Calculated properties

monoclinic La$_{2}$NiZnO$_{6}$ (space group C2/m), V$_{Zn}^{0}$, 40-atom cell
functional: DD-r²SCANH
calculated largest eigenvalue gap in the neighborhood of the Fermi level: 1.343 eV
calculated energy of the lowest unoccupied state relative to the highest occupied state: 0.000 eV
total spin magnetic moment of the cell: 2 Bohr magnetons
highest spin magnetic moment among all atomic sites: 0.226 Bohr magnetons

Sc2C3N6 (space group C2/m)
functional: PBEsol
calculated largest eigenvalue gap in the neighborhood of the Fermi level: 1.703 eV
calculated energy of the lowest unoccupied state relative to the highest occupied state: 1.703 eV

NbS2F2 (space group P-1), neutral F vacancy (site 1 of 2), 30-atom cell
functional: PBEsol
calculated largest eigenvalue gap in the neighborhood of the Fermi level: 1.004 eV
calculated energy of the lowest unoccupied state relative to the highest occupied state: 0.319 eV

tetragonal ScSi$_{2}$NbO$_{8}$ (space group I$\bar{4}$), V$_{Nb}^{0}$, 48-atom cell
functional: r²SCAN+D3(BJ)
calculated largest eigenvalue gap in the neighborhood of the Fermi level: 0.974 eV
calculated energy of the lowest unoccupied state relative to the highest occupied state: 0.000 eV

monoclinic Zr$_{6}$Si$_{2}$O$_{15}$F (space group Cm), far pair
functional: HSE03
remark: doubtful: the cells may differ in a second way, such as a distortion that only some of them made, so their differences needn't come from the stated change
calculated largest eigenvalue gap in the neighborhood of the Fermi level: 4.273 eV
calculated energy of the lowest unoccupied state relative to the highest occupied state: 0.497 eV

rhombohedral InSbO$_{3}$ (space group R3m), Ge$_{Sb}$, 1 in 7
functional: DD-r²SCANH
calculated largest eigenvalue gap in the neighborhood of the Fermi level: 3.494 eV
calculated energy of the lowest unoccupied state relative to the highest occupied state: 3.494 eV
total spin magnetic moment of the cell: 1 Bohr magnetons
highest spin magnetic moment among all atomic sites: 0.160 Bohr magnetons

monoclinic CuAuF$_{5}$ (space group C2/c), V$_{Cu}^{0}$, 28-atom cell
functional: DSH
remark: doubtful
calculated largest eigenvalue gap in the neighborhood of the Fermi level: 2.619 eV

monoclinic CsH$_{6}$AsC$_{2}$Se$_{2}$ (space group C2/c), Si$_{As}$, 1 in 4
functional: HSEsol
calculated largest eigenvalue gap in the neighborhood of the Fermi level: 1.829 eV
calculated energy of the lowest unoccupied state relative to the highest occupied state: 1.589 eV
total spin magnetic moment of the cell: 1 Bohr magnetons
highest spin magnetic moment among all atomic sites: 0.301 Bohr magnetons

orthorhombic InSb$_{3}$S$_{6}$ (space group Cmc2$_{1}$), V$_{In}^{0}$, 40-atom cell
functional: HSE06+D3(BJ)
calculated largest eigenvalue gap in the neighborhood of the Fermi level: 1.351 eV
calculated energy of the lowest unoccupied state relative to the highest occupied state: 0.000 eV

CuWO3F2 (space group P21/m), Fe substituting for Cu, 1 in 4
functional: DSH
remark: doubtful
calculated largest eigenvalue gap in the neighborhood of the Fermi level: 2.926 eV

monoclinic MgZrGe$_{2}$O$_{7}$ (space group C2), O$_{i}^{0}$, 33-atom cell
functional: r²SCAN+rVV10
remark: doubtful
calculated largest eigenvalue gap in the neighborhood of the Fermi level: 2.851 eV

monoclinic In$_{7}$P$_{4}$As$_{3}$ (space group Cm)
functional: r²SCAN+D4
calculated largest eigenvalue gap in the neighborhood of the Fermi level: 0.578 eV
calculated energy of the lowest unoccupied state relative to the highest occupied state: 0.578 eV

triclinic ordered BaSe$_{1.5}$S$_{0.5}$ (space group P1)
functional: HSE06
remark: doubtful: differences from other cells or methods may come from unequal k-meshes, smearings or other settings
calculated largest eigenvalue gap in the neighborhood of the Fermi level: 1.689 eV
calculated energy of the lowest unoccupied state relative to the highest occupied state: 1.689 eV

orthorhombic ordered Ga$_{0.75}$Al$_{0.25}$As (space group Pmm2), Ge$_{Ga}$ (site 2 of 2), 1 in 12
functional: LDA
calculated largest eigenvalue gap in the neighborhood of the Fermi level: 0.588 eV
calculated energy of the lowest unoccupied state relative to the highest occupied state: 0.000 eV
measured: Ga0.75Al0.25As (alloy, F-43m): band gap = 1.81 eV (film, 300 K, direct, reflectivity)

monoclinic FeSeO$_{3}$F (space group P2$_{1}$/c)
functional: LDA+U
remark: not the ground state
calculated largest eigenvalue gap in the neighborhood of the Fermi level: 1.647 eV
calculated energy of the lowest unoccupied state relative to the highest occupied state: 1.647 eV

rhombohedral Na$_{2}$LiScCl$_{6}$ (space group R3), V$_{Cl}^{0}$ (site 2 of 2), 40-atom cell
functional: HSE06
calculated largest eigenvalue gap in the neighborhood of the Fermi level: 4.450 eV
total spin magnetic moment of the cell: 1 Bohr magnetons
highest spin magnetic moment among all atomic sites: 0.512 Bohr magnetons
calculated energy of the lowest unoccupied state relative to the highest occupied state: 1.057 eV

monoclinic ordered ZnS$_{0.375}$Te$_{0.625}$ (space group Pm), Al$_{Zn}$ (site 6 of 8), 1 in 16
functional: HSE06
calculated largest eigenvalue gap in the neighborhood of the Fermi level: 1.455 eV
calculated energy of the lowest unoccupied state relative to the highest occupied state: 0.000 eV

rhombohedral La$_{2}$ZnVO$_{6}$ (space group R$\bar{3}$), neutral vanadium-on-La antisite defect, 30-atom cell
functional: M05-2X
remark: doubtful
calculated largest eigenvalue gap in the neighborhood of the Fermi level: 7.051 eV
calculated energy of the lowest unoccupied state relative to the highest occupied state: 7.051 eV

monoclinic YBiO$_{3}$ (space group C2/c)
functional: SOGGA
calculated largest eigenvalue gap in the neighborhood of the Fermi level: 3.039 eV
calculated energy of the lowest unoccupied state relative to the highest occupied state: 3.039 eV
measured: YBiO3 (defective fluorite-type cubic, Fm-3m): smallest direct gap = 3.6 eV (film, spectroscopic ellipsometry and optical transmission)

tetragonal Cs$_{3}$IrO$_{4}$ (space group I4/mmm)
functional: HSE06
remark: doubtful
calculated largest eigenvalue gap in the neighborhood of the Fermi level: 1.615 eV

monoclinic CdHgSSe (space group Cm), V$_{Se}^{0}$ (next to 3 Cd and 1 Hg), 32-atom cell
functional: HSE06
calculated largest eigenvalue gap in the neighborhood of the Fermi level: 1.427 eV
calculated energy of the lowest unoccupied state relative to the highest occupied state: 1.427 eV

monoclinic KP$_{2}$BiSe$_{6}$ (space group P2$_{1}$)
functional: MS1
calculated largest eigenvalue gap in the neighborhood of the Fermi level: 2.209 eV
calculated energy of the lowest unoccupied state relative to the highest occupied state: 2.209 eV

chalcopyrite zinc tin antimonide, Y$_{Sn}$, 25% Y
functional: HSE06
calculated largest eigenvalue gap in the neighborhood of the Fermi level: 0.399 eV
calculated energy of the lowest unoccupied state relative to the highest occupied state: 0.000 eV
measured: undoped ZnSnSb2 (I-42d): band gap = 0.4 eV

tetragonal In$_{2}$Ga$_{2}$BAs$_{5}$ (space group I$\bar{4}$m2), P$_{As}$ (next to 4 Ga), 1 in 25
functional: HSE06
calculated largest eigenvalue gap in the neighborhood of the Fermi level: 0.632 eV
calculated energy of the lowest unoccupied state relative to the highest occupied state: 0.632 eV

Pb4Sn3S7 (space group Imm2)
functional: HSE06
calculated largest eigenvalue gap in the neighborhood of the Fermi level: 0.229 eV
calculated energy of the lowest unoccupied state relative to the highest occupied state: 0.229 eV

trigonal Ga$_{5}$Al$_{3}$Te$_{3}$Se$_{5}$ (space group P3m1)
functional: HSE06+D3(BJ)
calculated largest eigenvalue gap in the neighborhood of the Fermi level: 1.059 eV
calculated energy of the lowest unoccupied state relative to the highest occupied state: 1.059 eV

monoclinic LaO$_{2}$ (space group C2/m), Se$_{O}$ (5-fold site), 1 in 36
functional: AM05
calculated largest eigenvalue gap in the neighborhood of the Fermi level: 2.813 eV
calculated energy of the lowest unoccupied state relative to the highest occupied state: 2.813 eV

ThTa2O7 (space group P-1), neutral O vacancy (site 7 of 7), 40-atom cell
functional: HSE06
calculated largest eigenvalue gap in the neighborhood of the Fermi level: 2.518 eV
calculated energy of the lowest unoccupied state relative to the highest occupied state: 2.026 eV

trigonal Bi$_{3}$Te$_{2}$S (space group P$\bar{3}$m1), Cd$_{Bi}$ (next to 6 Te), 4.17% Cd
functional: HSE06+D3(BJ)
calculated largest eigenvalue gap in the neighborhood of the Fermi level: 0.202 eV
calculated energy of the lowest unoccupied state relative to the highest occupied state: 0.000 eV

scheelite-type LuVO4 (space group I41/a), Sr substituting for Lu, 1 in 4
functional: r2SCAN
calculated largest eigenvalue gap in the neighborhood of the Fermi level: 2.894 eV
calculated energy of the lowest unoccupied state relative to the highest occupied state: 0.000 eV
measured: undoped LuVO4 (I41/amd): band gap = 3.79 eV (normal-incidence reflectance maximum)

monoclinic Mg$_{2}$Zn$_{3}$S$_{4}$Te (space group Cm), V$_{Mg}^{0}$ (3-fold site), 30-atom cell
functional: r²SCAN+D3(BJ)-ATM
calculated largest eigenvalue gap in the neighborhood of the Fermi level: 1.363 eV
calculated energy of the lowest unoccupied state relative to the highest occupied state: 0.000 eV

elpasolite cesium sodium bismuth chloride, V$_{Cl}^{0}$, 30-atom cell
functional: LDA
calculated largest eigenvalue gap in the neighborhood of the Fermi level: 2.077 eV
calculated energy of the lowest unoccupied state relative to the highest occupied state: 0.340 eV
measured: undoped Cs2NaBiCl6 (Fm-3m): optical gap = 3.1 eV (powder, diffuse reflectance)